First-principles data

| compound | symmetry | case | method | remark | result | expt. |
|---|---|---|---|---|---|---|
| CrFeB8 | #10 | - | DFT (PBE) | - | electronic density of states near the Fermi level (within about 0.4 eV) 0.256 states/eV per atom; energy relative to the composition-weighted average of FeB4 and CrB4 in their Pnnm forms -5.519 meV/atom | - |
| WSe2 | - | sheet | DFT (PBE) | - | calculated band gap 0.00 eV | - |
| ScInSiGeO7 | P1 | - | MACE-MPA-0 (machine-learned potential) | - | volume per atom 12.7 Å3/atom | - |
| AgCd | Pm-3m | (110) surface, 14.1 Å film | PET-OMAD-S (machine-learned potential) | - | γ_surf 0.86 J m-2 | - |
| MoWCo4 | F-43m | Mn substituting for Co, 25% Mn | WC | - | electronic density of states near the Fermi level (within about 0.4 eV) 1.282 states/eV per atom; degree of spin polarisation around EF 11.12 %; total spin magnetic moment of the cell 2.853 Bohr magnetons; maximum local spin moment 1.619 Bohr magnetons | - |
| fluorite-type CoSi2 | Fm-3m | (111) surface, 9.2 Å film | MACE-MPA-0 (machine-learned potential) | - | γ_surf 1.50 J m-2 | - |
| ordered Na0.5Li0.5NbO3 | #146 | neutral O monovacancy (V(O)) (3-fold site), 40-atom supercell, elemental reference states | DFT (PBE) | doubtful: it includes the strain energy of another functional's geometry | energy of formation 5.76 eV | - |
| Ru3Ir5 | #38 | neutral Ru-on-Ir antisite (Ru(Ir)) (site 3 of 3), 32-atom supercell | DFT (PBEsol) | - | electronic density of states near the Fermi level (within about 0.4 eV) 0.982 states/eV per atom | - |
| GeSiC2 | P-4m2 | neutral Ge-on-Si antisite, 32-atom cell | DFT (PBE) | - | calculated maximum gap around the Fermi energy 1.530 eV; calculated gap between the highest occupied and lowest unoccupied levels 1.530 eV | - |
| GeTiO4 | #216 | neutral Ti monovacancy (V(Ti)), 24-atom supercell, elemental reference states | DFT (PBEsol) | - | energy of formation 16.91 eV | - |
| InScGaAlO6 | #8 | - | DFT (PBE) | - | volume per atom 12.2 Å3/atom | - |
| TlIn(110) | #74 | slab thickness = 5.6 Å | PW91 | - | work function φ 3.70 eV | - |
| ordered AlSe0.5S0.5 | #187 | P replacing Se (P(Se)), P doping level: 12.5% | HSEsol | - | calculated maximum gap around the Fermi energy 0.885 eV; calculated gap between the highest occupied and lowest unoccupied levels 0.128 eV; maximum local spin moment 0.217 Bohr magnetons | - |
| HfZrCN | P4/mmm | - | SevenNet-0 (machine-learned potential) | - | bulk elastic modulus 252 GPa | - |
| TiNiGe(010) | #62 | slab thickness = 3.7 Å | DFT (PBEsol) | - | mean nearest-neighbour (NN) spacing 2.356 Å; slab thickness d between the centres of the outermost atoms 2.397 Å; shortest interatomic distance 2.330 Å | - |
| ordered AlP0.25Sb0.75 | #25 | - | PBE+D3(BJ) | - | ΔHf -0.20 eV per atom | - |
| K3BiO3 | P213 | Pb substituting for Bi, 1 in 4 | PBE+D3(BJ) | doubtful: it includes the strain energy of another functional's geometry | substitution energy E_sub 1.46 eV | - |
| MgNi2O3(10-10) | #164 | slab thickness = 7.7 Å | DFT (PBEsol) | doubtful | net magnetic moment μ 0.00 μ_B/atom | - |
| PdTeSe | #156 | neutral Te monovacancy (V(Te)), 27-atom supercell, elemental reference states | DFT (LDA) | - | energy of formation 2.01 eV | - |
| PtSn4(001) | #68 | slab thickness = 6.4 Å | DFT (PBE) | doubtful: it includes the strain energy of another functional's geometry | γ_surf 0.67 J m-2 | - |
| BiSbSTe2 | #12 | sheet, thickness 1 layer | PBE+D3 | - | ionisation energy 4.53 eV | - |
| HfTi2N3(10-10) | #164 | slab thickness = 10.7 Å | DFT (PBE) | - | work function φ 4.04 eV | - |
| cubic BN | - | - | PET-OMAD-S (machine-learned potential) | - | ΔHf -1.39 eV per atom | formation enthalpy = -266.9 kJ/mol, or -1.383 eV/atom (powder, 298.15 K, fluorine bomb calorimetry) |
| ordered BaZr0.5Ti0.5O3 | #225 | - | LDA+U | doubtful | reciprocal of the direction-averaged inverse hole effective mass 1.156 m_0 | - |
| PtNi3Si4 | #6 | - | DFT (PBEsol) | - | electronic density of states near the Fermi level (within about 0.4 eV) 0.281 states/eV per atom | - |
| LiTiO2 | P4/mmm | (110) surface, 10.5 Å film | DFT (PBEsol) | - | γ_surf 0.99 J m-2 | - |
| TlAs | - | (110) film, roughly 9 angstroms thick | DFT (PBE) | - | EA 4.40 eV | - |
| CoS2 | #205 | neutral N in an interstitial position (N(i)), 24-atom host supercell, Co-rich regime | PET-OMat-S (machine-learned potential) | - | energy of formation 3.15 eV | - |
| BaHCl | - | (100) film, roughly 9 angstroms thick | DFT (r2SCAN) | - | ionisation energy 5.02 eV | - |
| ordered Sn0.5Ge0.5Se0.5Te0.5(11-20) | #160 | slab thickness = 4.2 Å | HSE06@PBE | - | calculated band gap 1.38 eV | - |
| α-Ta2C | - | neutral Ta monovacancy (V(Ta)), 27-atom host supercell, C-rich regime | DFT (LDA) | doubtful: it includes the strain energy of another functional's geometry | energy of formation 4.59 eV | - |
| K5AuAsP | #186 | - | DFT (PBEsol) | - | ΔHf -0.40 eV per atom | - |